DFT results

wurtzite gallium phosphide (space group P63mc), -1.2% uniaxial strain along [11-20] | PET-OMAD-S (machine-learned potential) | V/N: 20.0 Å³/atom; vs lab value: unstrained GaP (F-43m): volume = 20.24 Å³/atom (diffraction)
SiC7 (space group P-43m), +2% biaxial strain in the (001) plane | PBEsol | static εr: 7.2